DFT results

| formula | space group | system | observed | functional | remark | result |
|---|---|---|---|---|---|---|
| hcp Au | P63/mmc | Ni substituting for Au, 1 in 36 | - | DFT (PBEsol) | - | density of states within about 0.4 eV of the Fermi level 0.393 states/eV per atom |
| monoclinic Zn5HgCd2S8 | Pm | - | - | Stillinger-Weber (force field) | - | volume 21.6 Å³ per atom |
| cubic zirconium dodecaboride | Fm-3m | - | volume 7.82 Å³/atom (293 K, diffraction) | PET-MAD-S 1.6 (machine-learned potential) | - | volume 7.8 Å³ per atom |
| CaF2-type nickel disilicide (111) | - | 15.6 Å slab | - | LDA (VWN) | - | density of states within about 0.2 eV of the Fermi level 0.319 states/eV per atom |
| cubic zirconium nitride fluoride (110) | F-43m | 7.3 Å slab | - | SevenNet-0+D3(BJ) (machine-learned potential) | - | surface energy 0.82 J/m² |
| monoclinic SnPbS2 (100) | C2/m | 8.2 Å slab | - | DFT (PBEsol) | - | electron affinity 3.52 eV |
| CdAg2Li | - | film, in (110) orientation,, t ≈ 9 Å, outermost Cd atoms replaced with Pb | - | rev-vdW-DF2 | doubtful | density of states within about 0.2 eV of the Fermi level 0.384 states/eV per atom |
| orthorhombic BPC2 | P222_1 | - | - | RPBE | - | mean electron mass 0.39 electron masses |